Computed values

* aluminium fluoride (AlF3) [Pm-3m], -1% biaxial strain in the (001) plane: GGA-PBEsol (remark: doubtful) hole eff. mass (directional harmonic avg.) 2.571 mₑ
* AlY2BN4 [Cm], at 7.5 GPa: GGA-PBE hole eff. mass (directional harmonic avg.) 1.872 mₑ
* Al4C2Ge [R3m]: PET-OMat-S (machine-learned potential) average volume per atom 14.5 Å³ per atom
* Cd4Zn4S3Te5 [P3m1]: MACE-MPA-0 (machine-learned potential) average volume per atom 29.4 Å³ per atom
* SbTaC2, 2D form: HSEsol theoretical bandgap 1.64 eV
* laffittite (HgAgAsS3), -4.5% biaxial strain in the (001) plane, other dimensions held: GGA-PBEsol theoretical smallest direct gap 1.064 eV [expt.: unstrained HgAgAsS3 (Cc): optical gap = 1.9 eV (at an unstated temperature)]
* NiPdFe6 [P4/mmm], -4.5% biaxial strain in the (001) plane: EAM (force field) (remark: doubtful: it relaxed to a cell whose proportions differ from the given one's by over 8%) energy difference ΔE with respect to the unstrained lattice 20.99 meV per atom, ⟨σ_∥⟩ (tension positive) -5.341 GPa
* CdCaAsCl [Pmm2], at 1 GPa: r²SCAN D_calc 4.454 g/cm3, nearest-neighbor distance averaged over all atoms 2.649 Å, average distance from the Cl site to its 4 nearest neighbors 2.793 Å
* Hf3N2O3 [Cmcm], +1.5% uniaxial strain along [001]: MACE-MPA-0 (machine-learned potential) average volume per atom 14.3 Å³ per atom
* Sn3VS8 [P2/m], +1.5% uniaxial strain along [100]: PBE+D3(BJ) maximum distance from S to its first-shell neighbors 2.618 Å, average strain perpendicular to the loading direction -0.540 %
* CdLiH2 [P4/mmm]: LAK E_f 0.10 eV per atom
* GeWO5 [Pmma], +0.5% uniaxial strain along [100]: GGA-PBE (remark: doubtful) density of states within about 0.4 eV of the Fermi energy 0.174 states/eV per atom
* NbHfO4 [Pc]: RPBE (remark: doubtful: it includes the strain energy of another functional's geometry) E_f -2.95 eV per atom
* nickeline (nickel arsenide) [P6_3/mmc], at 5 GPa: GGA-PBE lowest optical phonon frequency at Γ (imaginary shown as negative) 118.8 cm⁻¹
* lead(II) oxide (PbO), 2D form, +1% uniaxial strain along a shortest lattice vector: PBE0@PBE E_vac − E_VBM 6.11 eV
* Sb3As [R-3m], +1.5% biaxial strain in the (0001) plane: PET-OMAD-S (machine-learned potential) energy difference ΔE with respect to the unstrained lattice 3.339 meV per atom, ⟨σ_∥⟩ (tension positive) 1.249 GPa
* Cu7Co2Fe3 [P-4m2]: MACE-MPA-0 (machine-learned potential) average volume per atom 11.9 Å³ per atom
* Ta3Nb5N8 [P3m1], -1.5% biaxial strain in the (0001) plane: GGA-PBEsol density of states within about 0.4 eV of the Fermi energy 0.096 states/eV per atom, energy difference ΔE with respect to the unstrained lattice 12.53 meV per atom, ⟨σ_∥⟩ (tension positive) -12.60 GPa
* Zn2MgO3 [Cmc2_1], Cmc21 order with 44% unlike pairs: MACE-MPA-0+D3(BJ) (machine-learned potential) E_rel (reference: Cmc21 ordering, 56% unlike pairs) 2.230 meV per atom
* HgZnSe2 [P3m1], at 3 GPa: r²SCAN average volume per atom 24.8 Å³ per atom
* ZrCu [Cm]: r²SCAN average volume per atom 17.4 Å³ per atom
* GaIn3N4 [Pm], +1% uniaxial strain along [010]: r²SCAN average volume per atom 14.5 Å³ per atom
* SnIn2Pd3Au3 [P3m1]: GGA-PBE theoretical bandgap 0.00 eV
* PtNi [P3m1], +0.8% biaxial strain in the (11-20) plane: MEAM (force field) average volume per atom 13.4 Å³ per atom
* Al2NP [P-6m2]: HSE06 theoretical bandgap 1.26 eV
* ZrTiO4 [R-3m], at 5 GPa: r²SCAN hole eff. mass (directional harmonic avg.) 0.728 mₑ
* W2Se3Te [Pmn21]: PBE+D3(BJ) (remark: doubtful) conduction-band effective mass 0.42 mₑ
* CdHgSTe [R3m], +1.5% biaxial strain in the (10-10) plane, other dimensions held: LDA (remark: doubtful: the gap is so narrow that the bands may be crossed or inverted) theoretical bandgap 0.03 eV
* AlNiFeRu [F-43m]: MACE-MPA-0 (machine-learned potential) average volume per atom 12.8 Å³ per atom
* ZnAu [P6_3/mmc]: GGA-PBEsol density of states within about 0.2 eV of the Fermi energy 0.254 states/eV per atom
* thallium hexafluoroarsenate (TlAsF6) [R-3]: LDA conduction-band effective mass 1.18 mₑ
* NaCsSe [F-43m]: PBE+D3(BJ)+SOC theoretical bandgap 1.59 eV